Simulation summary

- C40 TaSi2 [P6422]: vdW-DF-cx DOS near EF (about ±0.2 eV) 0.365 states/eV per atom
- Ti3LiS6 [#164], neutral vacancy on the titanium sublattice (site 1 of 2), 30 atoms per supercell: AM05 DOS near EF (about ±0.4 eV) 0.556 states/eV per atom
- Pb3BiSb5Te12, sheet: PBEsol (remark: doubtful: the cell and its end members may not have kept one structure) enthalpy of mixing from the two-dimensional end members PbBi2Te4 and PbSb2Te4 of the same structure type -0.179 meV atom⁻¹
- CsRb, (010) film, about 13 Å thick (on the ordered crystal's own axes): PBE+D3(BJ) DOS near EF (about ±0.2 eV) 1.055 states/eV per atom
- α-SnO [P4/nmm], sheet, 3 layers: r2SCAN+rVV10 valence band maximum below the vacuum level 4.52 eV [experiment: SnO (P4/nmm): ionisation energy 4.65 eV (film, p-type, measured in air, photoelectron spectroscopy in air)]
- AlMn2B2 MAB phase: RPBE DOS near EF (about ±0.4 eV) 0.545 states/eV per atom, electron spin polarization in an energy window around EF 19.78 %, largest local magnetic moment (spin contribution) 0.395 μB [experiment: ordered moment 0.71 μB (for Mn, 1.6 K, neutron powder diffraction)]
- TiZrCN [P4/mmm], Nb substituting for Ti, 1 in 8: r2SCAN DOS near EF (about ±0.4 eV) 0.323 states/eV per atom
- Co2NiSi6 [P-3m1], Mn substituting for Co, 12.5% Mn: r2SCAN (remark: doubtful) M_tot per cell 1.88 μB, largest local magnetic moment (spin contribution) 1.690 μB
- AlInAsSb [#156], neutral antimony antisite on the arsenic site (next to 4 In), 36-atom supercell, referenced to the pure elements: LDA (remark: doubtful: it includes the strain energy of another functional's geometry) energy of formation 0.19 eV
- Ga6InAs2Sb5 [#160]: PBE E_form -0.18 eV per atom
- Co2Zr2PSb (11-20) [#160], slab thickness = 4.2 Å: PBE average nearest-neighbor distance ⟨dNN⟩ 2.333 Å, film thickness t from the outermost nuclear positions 2.620 Å, minimum distance between any two atoms 2.222 Å
- Cr3Ag2Se4S2Te [#143]: HSE06 calculated energy band gap 0.00 eV
- ordered Mg0.6Zn0.4O (100) [#12], slab thickness = 8.6 Å: HSE06+D4 electron affinity χ 4.85 eV
- Se2S [#5]: LDA (remark: doubtful: it includes the strain energy of another functional's geometry) mixing energy relative to S and Se in the P3121 structure 19.95 meV atom⁻¹
- Ga2NAs (11-20) [#160], slab thickness = 3.6 Å: PBEsol valence band maximum below the vacuum level 5.48 eV
- ordered In0.25Ga0.75Se [#8], 2D form, layer count 1: LDA (remark: doubtful) electron affinity χ 4.11 eV
- TiAl2 [I41/amd], (001) surface, 6.0 Å film: revPBE DOS near EF (about ±0.2 eV) 0.409 states/eV per atom
- InAlSb2 [R3m], (11-20) surface, 9.1 Å film: LDA (remark: doubtful: it includes the strain energy of another functional's geometry) surface formation energy 0.60 J/m^2
- Bi2Mg2Ca (0001) [#164], slab thickness = 7.6 Å: PW91 valence band maximum below the vacuum level 3.52 eV
- PdCoSi2 (100) [#4], slab thickness = 9.2 Å: PBEsol electron work function 4.68 eV
- TaWSi4 [Cmmm], (100) surface, 9.1 Å film: PBE electron work function 4.23 eV
- hexagonal ReB2 [#194], neutral oxygen interstitial, 54-site supercell, μ_Re at the Re-rich limit: PBEsol energy of formation 2.88 eV
- hexagonal close-packed Y (0001), slab thickness = 13.9 Å: PBEsol electron work function 3.32 eV [experiment: Y (hcp, P63/mmc): work function 3.1 eV (polycrystal)]
- w-BN [P63mc], (10-10) surface, 13.2 Å film: PBE calculated minimum direct band gap 4.646 eV [experiment: BN (hexagonal (layered), P63/mmc): smallest direct gap 6.42 eV (film, 300 K, photocurrent excitation spectroscopy)]
- NiCoSi4 [#12]: PBEsol cell volume per atom 12.6 Å³/atom
- Al3Ga3Y2N8 [#6]: optB88-vdW average electron effective mass 0.26 mₑ
- β-Ge3N4 [#176]: PBEsol cell length a 8.057 Å, c 3.084 Å, calculated density 5.247 g cm⁻³, average nearest-neighbor distance ⟨dNN⟩ 1.837 Å, minimum distance between any two atoms 1.835 Å [experiment: a = 8.032, c = 3.078 Å (β); Ge3N4 (rhombohedral, R-3): density 5.25 g/cm³ (pycnometry)]
- FeCrB8 (110) [#10], slab thickness = 9.9 Å: PBE (remark: doubtful) surface formation energy 1.85 J/m^2
- MnP-type IrSi (100) [#62], slab thickness = 11.1 Å: PBEsol DOS near EF (about ±0.2 eV) 0.626 states/eV per atom
- wurtzite AlN (11-20) [#186], slab thickness = 9.4 Å: HSE03 electron affinity χ 2.57 eV [experiment: AlN (P63mc): electron affinity 1.9 eV]
- vacancy-ordered double perovskite SnCs2Cl6: PET-MAD-S 1.6 (machine-learned potential) cell volume per atom 31.9 Å³/atom [experiment: volume 30.77 Å³/atom (diffraction)]
- MnLi2O2F [#9]: MS2 magnetic moment per atom 0.67 μB per atom